First-principles data

## Ti₂ZrC₃ (space group P3̄m1)
r²SCAN results
calculated band gap: 0.00 eV

## wurtzite CdS (space group P6₃mc)
GGA-PBEsol results
lattice constant a: 4.130 Å
lattice constant c: 6.721 Å
density: 4.833 g/cm³
mean distance to the nearest neighbour: 2.525 Å
shortest distance from S to its first shell of neighbours: 2.525 Å
longest distance from S to its first shell of neighbours: 2.530 Å
measured: a = 4.135, c = 6.749 Å (wurtzite, 298 K), density = 4.82 g/cm³ (300 K)

## Li₂PdO₂ (space group Immm), uniaxial strain ∥ [010]: -2.25%
PBE0@PBE results
calculated smallest direct gap: 4.449 eV

## InAlPAs (space group Pmm2)
PBEsol+D3(BJ) results
hole mass (harmonic mean over directions): 0.174 m_e

## TiTaNb₂ (space group P4mm)
GGA-PBEsol results
lowest optical phonon at the zone centre (negative if imaginary): 93.74 cm⁻¹

## zinc blende BP, uniaxial strain ∥ [001]: +0.8%
GW (G0W0@PBE) results
calculated smallest direct gap: 4.276 eV
measured: BP (F-43m): smallest direct gap = 4.25 eV (film, photo- and electroreflectance)

## TiNb₃ (space group P4/mmm)
PET-MAD-S 1.6 (machine-learned potential) results
elastic constant C44: 9.97 GPa
Poisson's ratio (Hill average): 0.446

## AlAs
GW (G0W0@PBE) results
calculated band gap: 1.98 eV
measured: band gap = 2.16 eV (298 K)

## MgCu2-type SrAl2 (space group Fd-3m)
MS2 results
density of states within about 0.2 eV of the Fermi level: 0.471 states/eV per atom

## A15 V3Si (space group Pm-3n), on the lattice of V3Ge
GGA-PBEsol results
mean distance to the nearest neighbour: 2.422 Å
mean distance from the Si site to its 12 nearest neighbours: 2.630 Å

## CsCl-type BeNi
PET-OMAD-S (machine-learned potential) results
bulk modulus: 178 GPa

## Mo₃Ni (space group Pm3̄m)
GGA-PBEsol results
lattice constant a: 3.828 Å
density: 10.26 g/cm³
mean distance to the nearest neighbour: 2.707 Å